Calculated properties

Si3Ge2Sn in No. 156, -0.5% biaxial strain in the (0001) plane; B3LYP; calculated electronic band gap: 1.47 eV
strontium lanthanum ruthenium oxide (Sr2LaRuO6) in No. 148; PW91 (remark: not the ground state); largest on-site spin moment: 1.982 μB
K3B2Nb3O12 in No. 157; PBE0@PBE; calculated minimum vertical band gap: 5.089 eV
ordered Ti2Ge0.5Si0.5 in No. 187; PET-OMat-S (machine-learned potential); formation enthalpy: -0.60 eV/atom
NbPCl in No. 187, on the lattice of NbPBr; PBEsol; density of states within about 0.4 eV of the Fermi energy: 0.739 states/eV per atom
wurtzite AlP, +3% uniaxial strain along [1-100], other dimensions held; PBE (remark: without LO-TO splitting); top zone-centre optical mode: 410 1/cm
BaHgGeSe4 in No. 40, +1.8% shear strain between [001] and [010]; LAK; directionally averaged hole effective mass (harmonic mean): 0.803 mₑ
B1 HgTe; PBEsol; B0: 60 GPa [experiment: HgTe (zincblende, F-43m): bulk modulus = 42.3 GPa]
vanadium indium carbide (V2InC) in No. 194, +3% uniaxial strain along [1-100], other dimensions held; MACE-MPA-0 (machine-learned potential); ΔE vs. the undeformed cell: 9.558 meV per atom; stress along the uniaxial loading direction (positive for tension): 7.334 GPa
Hf5SnN6 in C2/m, +1.2% biaxial strain in the (010) plane; PBEsol; unit-cell parameter a: 5.698 angstrom; b-axis lattice constant: 9.591 angstrom; unit cell dimension c: 5.701 angstrom; mass per unit volume: 12.37 g cm⁻³; ⟨dNN⟩: 2.234 angstrom; shortest Hf–neighbor distance in the first coordination shell: 2.197 angstrom
rubidium magnesium manganese fluoride (RbMg3MnF9) in No. 188; PBE+U; cell volume per atom: 19.0 Å^3/atom
Zn6S5Se in No. 156; PBEsol; cell volume per atom: 19.7 Å^3/atom
scandium manganese aluminum oxide (Sc2MnAlO6) in No. 123, at 8 GPa; PBEsol; net spin moment: 0.23 μB per atom
Fe2PtNi in Cmmm; EAM (force field) (remark: without LO-TO splitting); top zone-centre optical mode: 270 1/cm
Co4Cu intermetallic in No. 8, -3% uniaxial strain along [100], other dimensions held; PBEsol; ⟨dNN⟩: 2.387 angstrom; shortest Cu–neighbor distance in the first coordination shell: 2.392 angstrom; first-shell Cu bond distance (max.): 2.474 angstrom
3C-GaP; PBE (remark: without LO-TO splitting); top zone-centre optical mode: 343 1/cm [experiment: highest zone-centre phonon = 365 cm⁻¹ (zincblende, quoted experimental phonon frequency)]